Simulation summary

At the r2SCAN level, Sc4GeBiTe2 in P2/m shows a B_0 of 68 GPa.
At the PET-OMat-S (machine-learned potential) level, Ca4Mn5CuNi2As8 in Fmm2 shows a B_0 of 69 GPa.
At the PBEsol level, PbGeO4 in Pnc2 shows a B_0 of 165 GPa.
According to PBEsol, Ti2Au in I4/mmm has a B_0 of 150 GPa.
According to PET-OMat-S (machine-learned potential), Hf6Co4Cu5Au in Amm2 has a B_0 of 140 GPa.
According to r2SCAN, CrV2MoN4 in P3m1 has a B_0 of 360 GPa.
At the r2SCAN level, Y2Au2SiGe in Cm shows a B_0 of 96 GPa.
At the PBEsol level, La2Co4SiGeN2 in Amm2 shows a B_0 of 164 GPa.
According to EAM (force field), PdAu5Cu8 in Cmmm has a B_0 of 142 GPa.
According to SevenNet-0 (machine-learned potential), La2Co3RhPt6 in C2/m (remark: not the ground state) has a B_0 of 156 GPa.
According to PET-OMat-S (machine-learned potential), La2Ni3Ge in P-6m2 has a B_0 of 88 GPa.
According to PET-OMAD-S (machine-learned potential), Ag3AuS2 in Ibam (remark: doubtful: it relaxed to a cell whose proportions differ from the given one's by over 8%) has a B_0 of 54 GPa.
At the SevenNet-0 (machine-learned potential) level, Li2BaGeO4 in I-42m shows a B_0 of 72 GPa.
At the SevenNet-0 (machine-learned potential) level, TiSiO4 (titanium orthosilicate) in F-43m shows a B_0 of 118 GPa.
According to r2SCAN, Fr3KBr3Cl in Amm2 has a B_0 of 13 GPa.
According to rVV10, V3Te2 in I4/mmm has a B_0 of 59 GPa.
At the PBEsol level, MgAg2SiTeS3 in Cm shows a B_0 of 56 GPa.
At the PBEsol level, Cs2ZnSi in Cmcm shows a B_0 of 15 GPa.
According to MACE-MPA-0 (machine-learned potential), MgNbOsGa in F-43m has a B_0 of 202 GPa.
According to SevenNet-l3i5 (machine-learned potential), BeAg2SiTe4 in I-4 has a B_0 of 43 GPa.
According to r2SCAN, Mg2LaPd in Cmcm has a B_0 of 56 GPa.
According to PET-MAD-S 1.6 (machine-learned potential), Mg2Rh3In in P4/mmm has a B_0 of 124 GPa.
At the PBEsol level, Sc2TeSe in R-3m shows a B_0 of 79 GPa.
At the MACE-MPA-0 (machine-learned potential) level, Hf4Ir4Co2Ni2AlGa3 in Fmm2 (remark: doubtful: it relaxed to a cell whose proportions differ from the given one's by over 8%) shows a B_0 of 198 GPa.
According to MACE-MPA-0 (machine-learned potential), V2Ti2O7 in P-1 has a B_0 of 113 GPa.
At the PET-OMAD-S (machine-learned potential) level, Sc6Ir5Pt in Cmmm shows a B_0 of 161 GPa.
At the SevenNet-l3i5 (machine-learned potential) level, Cu2I4BrCl in Pm shows a B_0 of 14 GPa.
According to r2SCAN, beta-cristobalite silica in I-42d has a B_0 of 24 GPa. As measured, SiO2 (amorphous, fused silica) has a bulk modulus of 36.6 GPa.
According to SevenNet-0 (machine-learned potential), Y3IrAu2In3 in P-62m has a B_0 of 85 GPa.
At the PBEsol level, MgHfNiZn in F-43m shows a B_0 of 117 GPa.
According to PBEsol, Ga2SSeTe in Cm has a B_0 of 30 GPa.
At the PET-OMAD-S (machine-learned potential) level, chalcopyrite-type zinc silicon phosphide shows a B_0 of 90 GPa. Experimentally, it has a bulk modulus of 97.5 GPa (powder).